With BEEF-vdW, we obtain for CoZn6Pd (P4/mmm) (20 GPa) a mean density of states in a window of roughly ±0.2 eV centred on EF of 0.462 states/eV per atom.

Calculations on NaZnI3 (C2/m) with HSEsol yield a calculated energy gap of 3.33 eV.

With PET-MAD-S 1.6 (machine-learned potential), we obtain for HgAl8 (I4/mmm) an elastic constant C44 of 26.06 GPa, a Poisson's ratio from the Hill-averaged bulk and shear moduli of 0.362, an aggregate compressional wave velocity VP of 4.965 km s⁻¹, a shear sound speed (polycrystalline) of 2.311 km s⁻¹ and a θD from elastic constants of 303.2 K.

Calculations on B7As3Sb4 (R3) (ε_biax = -2.4% in the (0001) plane) with HSE06 yield a cell volume per atom of 15.3 Å^3/atom.

Calculations on Sb3Se4 (R-3m) (under uniaxial strain of -1.2% in the [11-20] direction) with r2SCAN+D3(BJ) yield a cell volume per atom of 27.1 Å^3/atom.

Calculations on MgCd5S3Te3 (P3m1) (on the lattice of MgHg5S3Te3) with HSE06 yield a calculated energy gap of 0.95 eV.

Calculations on an atomically thin sheet of WMoS3Te (biaxially strained in plane by +0.8%) with optB88-vdW yield an orientationally averaged effective hole mass (harmonic average) of 2.551 m_0.

Calculations on Fe3RhSi4 (R3) with PBEsol yield a net magnetization of 0.16 μ_B/atom.

With SevenNet-l3i5 (machine-learned potential), we obtain for Fe4Pt3Ni (I4/mmm) (remark: without LO-TO splitting) a highest phonon wavenumber at q = 0 (without LO–TO splitting) of 272 1/cm.

Calculations on TaNi (Pm-3m) with SG4 yield a calculated energy gap of 0.00 eV.

With AM05, we obtain for InIrLi2 (I4/mmm) (remark: doubtful) a mean density of states in a window of roughly ±0.2 eV centred on EF of 0.372 states/eV per atom and a mean Fermi speed of 7.206 10⁵ m/s.

Calculations on Cu2CrBr6 (R3) (fixed Cu2CrCl6 cell) with HSE06 yield a net magnetization of 0.22 μ_B/atom.

Calculations on NbSn2PtTe7Se (Pm) with PBEsol yield a mean density of states in a window of roughly ±0.4 eV centred on EF of 0.555 states/eV per atom.

Calculations on Fe5Pt4Ni (P4/mmm) with PBEsol (remark: without LO-TO splitting) yield a highest phonon wavenumber at q = 0 (without LO–TO splitting) of 279 1/cm.

With PBEsol+DMFT, we obtain for CaPdCl6 (R-3m) a max. long-lived d moment (PM state) of 0.000 μB and a largest equal-time local magnetic moment of any d shell of 1.062 μB.

Calculations on Ga6TeSe2S3 (P3m1) (under uniaxial strain of +1% in the [1-100] direction) with HSE06+D3 yield a cell volume per atom of 24.5 Å^3/atom.

Calculations on Zr5VC6 (C2/m) with r2SCAN yield a mean density of states in a window of roughly ±0.4 eV centred on EF of 0.261 states/eV per atom.

Calculations on PbZrO3 (R-3) with N12-SX yield a calculated energy gap of 4.05 eV.

Calculations on CsTlIn2ICl3 (P1) (P1 order with 45% unlike pairs) with PBEsol yield a shear sound speed (polycrystalline) of 1.017 km s⁻¹ and a θD from elastic constants of 104.0 K.

With r2SCAN, we obtain for wurtzite indium arsenide (under uniaxial strain of +1% in the [0001] direction) a cell volume per atom of 28.7 Å^3/atom. Experimentally, unstrained InAs (F-43m) has a volume of 27.79 Å³/atom (diffraction).

Calculations on Zr4PtIn3 (P4/mmm) with PBEsol yield a mean density of states in a window of roughly ±0.2 eV centred on EF of 0.701 states/eV per atom, a Hill-averaged shear modulus GH of 52.63 GPa, a polycrystalline Young's modulus (Hill) of 136.6 GPa, an elastic constant C11 of 163.9 GPa, an elastic constant C12 of 73.93 GPa and an elastic constant C13 of 94.81 GPa.

With HISS, we obtain for C7H4Cl2O (P21) (ε_biax = -3% in the (001) plane) a calculated Eg (direct) of 4.156 eV.

With PBEsol, we obtain for AuCuS (Cmcm) an E_form of -0.08 eV atom⁻¹.

Calculations on Al3N2As (Cmc21) (ε_biax = +2.25% in the (001) plane) with DD-r2SCANH yield a calculated energy gap of 2.81 eV.